Calculated properties

1. ordered Al₀.₅Ga₀.₅As (space group P3m1), in the unit cell of AlGaP₂: PBEsol effective mass of electrons 0.24 m_e
2. GeTiO₃ (space group Amm2): MS2 harmonic mean of the directional hole effective masses 0.752 m_e
3. GeBiSbTe₄, 2D form, in-plane strain: +1%, biaxial: PBE (remark: doubtful) EA 4.33 eV
4. CaFeCO₂ (space group P4/mmm): rev-vdW-DF2 mean atomic volume 11.0 Å3/atom
5. TiSnNbS6 (space group Cm): r2SCAN (remark: doubtful: it includes the strain energy of another functional's geometry) formation enthalpy -1.02 eV per atom
6. ordered CrI₀.₅Br₂.₅, 2D form, in-plane strain: -1%, biaxial: PBEsol (remark: doubtful) IP 6.01 eV
7. rock-salt InN (space group Fm-3m): r2SCAN (remark: without LO-TO splitting) top zone-centre optical mode 284 cm-1; vs experiment: InN (F-43m): highest zone-centre phonon = 457 cm⁻¹ (film, Raman scattering)
8. HAlO2 (space group Cmc21): LDA harmonic mean of the directional hole effective masses 1.202 m_e
9. MgGaScO4 (space group Imma): LDA effective mass of electrons 0.34 m_e
10. HfSnS2Se2 (space group P3m1): optB88-vdW (remark: without LO-TO splitting) top zone-centre optical mode 314 cm-1
11. TaNb3As2P2 (space group Pmm2), +2.4% uniaxial strain along [001], other dimensions held: r2SCAN calculated band gap 0.00 eV
12. B20 CoSi (space group P213), +1% uniaxial strain along [001]: PBE E(ε) − E(0) 0.900 meV per atom, uniaxial stress (tension positive) 2.723 GPa
13. Cs₂SnCdBr₃Cl₃ (space group Pmmm): MACE-MPA-0 (machine-learned potential) Voigt–Reuss–Hill shear modulus 11.33 GPa, VRH Young's modulus 29.02 GPa
14. monoclinic NaOH (space group P2₁/m): PBE+D4 effective mass of electrons 0.48 m_e
15. cadmium bromide CdBr₂, 2D form: PBEsol harmonic mean of the directional hole effective masses 0.806 m_e
16. platinum palladium nickel silicide PtPd₂NiSi₄ (space group Pm), +1% isotropic strain within the (001) plane: LDA largest Pd–ligand distance in the first coordination shell 2.849 Å, strain component in the direction normal to (001) -1.056 %
17. silver manganese rhodium fluoride AgMnRhF₆ (space group P4₂nm): PBE+U mean atomic volume 14.5 Å3/atom
18. bcc Fe (space group Im3̄m), -3.6% uniaxial strain parallel to [001]: PBEsol crystal density 8.674 g/cm^3, ⟨dNN⟩ 2.405 Å, smallest first-neighbour distance of iron 2.405 Å, largest Fe–ligand distance in the first coordination shell 2.405 Å, avg. transverse strain εT 1.233 %; vs experiment: unstrained Fe (α, bcc, Im-3m): density = 7.87 g/cm³ (298 K)
19. lonsdaleite (C) (space group P6₃/mmc), under biaxial strain of +2% in the (0001) plane, other dimensions fixed: LCBOP (force field) lowest ω_opt(Γ) (< 0 if imaginary) 678.6 cm-1
20. PtPdNi2Ge4 (space group Pm): r2SCAN average DOS within approximately ±0.2 eV of the Fermi level 0.275 states/eV per atom
21. rocksalt CdTe (space group Fm3̄m): PBEsol (remark: without LO-TO splitting) top zone-centre optical mode 85 cm-1; vs experiment: CdTe (F-43m): highest zone-centre phonon = 141 cm⁻¹ (Raman scattering)
22. WSSe (space group P6̄m2), in the unit cell of ReSSe: LDA calculated band gap 0.74 eV; vs experiment: WSSe (P3m1): optical gap = 1.84 eV (film, 1 layer, photoluminescence band centre)
23. C15 ZrW₂, +1.2% uniaxial strain parallel to [111]: PBEsol mean atomic volume 18.2 Å3/atom; vs experiment: unstrained ZrW2 (Fd-3m): volume = 18.51 Å³/atom (diffraction)
24. LuTiTeO₆ (space group P312): PBE mean atomic volume 12.6 Å3/atom
25. intermetallic TiPtAl₂ (space group Fm3̄m), -0.5% uniaxial strain parallel to [110]: PBE net spin moment 0.53 μ_B/atom
26. Pb2ZrSnO6 (space group R3m), +1.6% biaxial strain in the (0001) plane: PBE0@PBE (remark: doubtful: the step to a band edge, which was taken from another method's bands, may not hold here) calculated minimum direct band gap 5.196 eV
27. ZrSiO₄ (space group I4̄m2): r2SCAN (remark: doubtful: it includes the strain energy of another functional's geometry) formation enthalpy -3.12 eV per atom; vs experiment: ZrSiO4 (zircon, I41/amd): formation enthalpy = -2033.4 kJ/mol
28. indium gallium aluminum phosphide InGaAlP₃ (space group P3m1): PET-OMAD-S (machine-learned potential) elastic constant C44 31.26 GPa
29. α-GeTe: PBE lowest ω_opt(Γ) (< 0 if imaginary) 91.99 cm-1
30. α-PbO2-type SnO₂, at p = 7.5 GPa: PBE calculated band gap 1.72 eV; vs experiment: SnO2 (Pbcn): band gap = 3.74 eV (film, optical transmission)
31. intermetallic MnPt₆Ni₅ (space group P4/mmm): PET-OMat-S (machine-learned potential) formation enthalpy -0.15 eV per atom
32. Nb₂V₂CN₃ (space group Imm2), -3% uniaxial strain parallel to [001]: r2SCAN lattice constant a 2.924 Å, unit-cell parameter b 11.06 Å, cell parameter along the c axis 4.818 Å, crystal density 7.285 g/cm^3, ⟨dNN⟩ 2.096 Å, smallest first-neighbour distance of niobium 2.105 Å